DFT results

orthorhombic CoMnGe
functional: r²SCAN
E_form: -0.22 eV per atom

Bi8MoAs7S24 [P1]
functional: HSEsol
E_form: -0.24 eV per atom

Sn3S4 [C2/m]
functional: r²SCAN+rVV10
E_form: -0.43 eV per atom

orthorhombic NaBF4
functional: r²SCAN+rVV10
E_form: -3.21 eV per atom
experiment: formation enthalpy = -1844.7 kJ/mol (298 K)

Zn2NiSr3 [Pnma]
functional: r²SCAN
E_form: -0.14 eV per atom

TaScGe [P4/nmm]
functional: r²SCAN
E_form: -0.67 eV per atom

FeMg3O4 [C2/m]
functional: r²SCAN+U+rVV10
E_form: -2.64 eV per atom

Ta16FeZn7N32 [P1]
functional: r²SCAN
E_form: -0.98 eV per atom

MgNb3Ru4 [I4/mmm]
functional: r²SCAN
E_form: -0.37 eV per atom

Yb2BaO4 [Pnma]
functional: r²SCAN
E_form: -3.29 eV per atom

Y5Te7 [C2/m]
functional: r²SCAN+rVV10
E_form: -1.65 eV per atom

Ga4HgAs4S [R3m]
functional: HSE06
E_form: -0.43 eV per atom

CoTeO4 [P2_1/c]
functional: HSE06
E_form: -1.16 eV per atom

LiInW2O8 [C2/c]
functional: r²SCAN
E_form: -2.29 eV per atom

Sn4La10O3 [I4/mmm]
functional: r²SCAN+rVV10
E_form: -1.63 eV per atom

IrSi [P2_13]
functional: r²SCAN
E_form: -0.60 eV per atom
experiment: IrSi (Pnma): formation enthalpy = -133.89 kJ/mol

perovskite KZnF3 [Pm-3m]
functional: r²SCAN+rVV10
E_form: -2.88 eV per atom

Pd3LiSi2 [Imm2]
functional: r²SCAN
E_form: -0.64 eV per atom

CoCu2O4 [Fd-3m]
functional: r²SCAN+U+rVV10
E_form: -0.82 eV per atom

HgMg4S5 [I-4]
functional: r²SCAN+rVV10
E_form: -1.36 eV per atom

PdCa3N [Pm-3m]
functional: r²SCAN
E_form: -0.75 eV per atom

tetragonal NaTaO3 [P4/mbm]
functional: r²SCAN
E_form: -2.90 eV per atom
experiment: NaTaO3 (orthorhombic perovskite, Pnma): formation enthalpy = -1378 kJ/mol (powder, 298 K, oxide melt solution calorimetry with thermochemical cycle)

LiHf2Re [Fm-3m]
functional: r²SCAN
E_form: -0.19 eV per atom

D03 Mg3La, no spin
functional: r²SCAN+rVV10
E_form: -0.15 eV per atom
experiment: Mg3La (DO3, Fm-3m): formation enthalpy = -51.7 kJ/mol, or -0.134 eV/atom

Zr7GeV16O56 [R-3]
functional: PBE0
E_form: -2.74 eV per atom

LaIr3Ge2 [P6/mmm]
functional: r²SCAN
E_form: -0.73 eV per atom

hexagonal antiperovskite Ba3SbN [P63/mmc]
functional: r²SCAN
E_form: -1.09 eV per atom

cubic Y2O3 [Ia-3], no spin
functional: r²SCAN+rVV10
E_form: -3.92 eV per atom
experiment: Y2O3 (Ia-3): formation enthalpy = -1905.3 kJ/mol (298 K)

Zn2Cu2Li [I4/mmm]
functional: r²SCAN
E_form: -0.11 eV per atom

β-ZnNi [Pm-3m]
functional: r²SCAN
E_form: -0.24 eV per atom

In3BiTe2 [P3m1]
functional: r²SCAN+rVV10
E_form: -0.26 eV per atom

K2ZnGeH(SH)S3 [P-1]
functional: r²SCAN
E_form: -0.84 eV per atom